Calculated properties

| crystal | symmetry | system | theory | result | expt. |
|---|---|---|---|---|---|
| brucite Mg(OH)2 | P-3m1 | - | DFT (r2SCAN) | K0 54 GPa | bulk modulus 42 GPa (quasi-hydrostatic compression) |
| K2CuIn3Se6 | C2/c | - | vdW-DF-cx | formation energy from the elements -0.72 eV/atom | - |
| Na3Li(SO4)2·6H2O | R3c | - | HSE06+D3 | a-axis lattice constant 8.332 Å; lattice parameter c 29.844 Å | a = 8.44, c = 30.19 Å |
| Y2Fe14B | P42/mnm | - | r2SCAN+D3 | net magnetization 1.94 μB per atom | saturation moment per atom 1.8 μB |
| YAH (YAlO3) | - | - | r2SCANh | volume per atom 11.7 Å³ per atom | volume 12.34 Å³/atom (diffraction) |
| cubic BaF2 | Fm-3m | - | PBE+D3 | highest vibrational frequency at Γ including longitudinal-transverse optical splitting 330 cm-1; Γ-point LO phonon wavenumber 330 cm-1 | zone-centre LO phonon 338 cm⁻¹ |
| α-WB | - | - | BLYP | elastic stiffness constant C33 488 GPa; elastic stiffness constant C44 182 GPa; elastic stiffness constant C66 203 GPa | - |
| L21 Ni2NbAl | - | - | hybrid DFT (HSE06) | a-axis lattice constant 5.938 Å | a = 5.97 Å |
| LaTi2Al20 | Fd-3m | - | rVV10 | a-axis lattice constant 14.747 Å | a = 14.771 Å (298 K, diffraction) |
| ThOSe | P4/nmm | - | MS2 | volume per atom 18.8 Å³ per atom | volume 19.10 Å³/atom (diffraction) |
| zircon-type YbVO4 | - | - | BEEF-vdW | a-axis lattice constant 7.200 Å; lattice parameter c 6.340 Å | a = 7.043, c = 6.248 Å (zircon) |
| monoclinic TlGaSe2 | C2/c | - | OFR2 | formation energy from the elements -0.61 eV/atom | - |
| bcc Fe | - | - | r2SCANh | K0 176 GPa | bulk modulus 168.3 GPa (bcc) |
| LiI | Fm-3m | - | DFT (PBE) | polycrystalline shear modulus G 12.4 GPa; isotropic modulus of elasticity E 30.8 GPa; isotropic transverse contraction ratio 0.241; elastic stiffness constant C11 33.2 GPa; elastic stiffness constant C12 13.2 GPa; elastic stiffness constant C13 13.2 GPa | shear modulus 10.89 GPa (rock salt, single crystal, 295 K, Hill average of single-crystal constants, ultrasonic pulse), Young's modulus 27.45 GPa (NaCl structure, polycrystal, 298 K, Voigt-Reuss-Hill average of single-crystal constants, from single-crystal elastic constants), Poisson's ratio 0.262 (NaCl structure, polycrystal, 298 K, Voigt-Reuss-Hill average of single-crystal constants, from single-crystal elastic constants), C11 28.5 GPa (NaCl type, 298 K, adiabatic), C12 14 GPa (300 K) |
| Cs3As | P63cm | - | DFT (r2SCAN) | volume per atom 48.3 Å³ per atom | volume 46.77 Å³/atom (293 K, diffraction) |
| C14 Laves phase TaFe2 | - | - | BEEF-vdW, with its ensemble's spread | formation energy from the elements -0.16 eV/atom | formation enthalpy -0.2 eV/atom |
| vacancy-ordered double perovskite Rb2TeBr6 | Fm-3m | on the r2SCAN+rVV10 structure | G₀W₀@PBE | calculated direct gap Eg^dir 3.45 eV | - |
| Ba3GeS5 | Pnma | on the r2SCAN+rVV10 structure | DD-r2SCANH with spin-orbit coupling | calculated band-gap energy 3.79 eV | band gap 3.0 eV (orthorhombic, single crystal) |
| zircon-type YAsO4 | I41/amd | - | hybrid DFT (HSE06) | calculated direct gap Eg^dir 6.19 eV | - |
| L12 CrPt3 | Pm-3m | - | PET-OMat (a learned potential that was trained on PBE), at its own relaxed structure and not DFT's | formation energy from the elements -0.26 eV/atom | - |
| BaMnO3 | P63mc | - | r2SCAN0 | calculated band-gap energy 5.09 eV | - |
| zinc-blende GaSb | - | - | DFT (r2SCAN) | polycrystalline shear modulus G 34.8 GPa; isotropic modulus of elasticity E 85.7 GPa; isotropic transverse contraction ratio 0.233; elastic stiffness constant C11 86.4 GPa; elastic stiffness constant C12 37.0 GPa; elastic stiffness constant C13 37.0 GPa | shear modulus 35.4 GPa (zincblende, isotropic polycrystal average), Young's modulus 85 GPa (polycrystal, 298 K), Poisson's ratio 0.3 (sphalerite), C11 88.39 GPa (298 K, ultrasonic wave velocities), C12 40.33 GPa (single crystal, 293 K, ultrasonic) |
| hcp Tc | P63/mmc | - | LAK | volume per atom 14.7 Å³ per atom | volume 14.30 Å³/atom (diffraction) |
| PbVO3Cl | Pnma | - | B3LYP | a-axis lattice constant 10.961 Å; length of lattice vector b 5.299 Å; lattice parameter c 7.879 Å | a = 10.058, b = 5.289, c = 7.187 Å (single crystal, 298 K, single-crystal X-ray diffraction, on the paper's own axes) |